Calculated properties

crystal; symmetry; case; measured; theory; volume [A^3/atom]
tetragonal magnesium boronitride; P4/mmm; [110] axis strained uniaxially by -2.4%; unstrained Mg3BN3 (P63/mmc): volume = 12.46 Å³/atom (diffraction); rSCAN; 10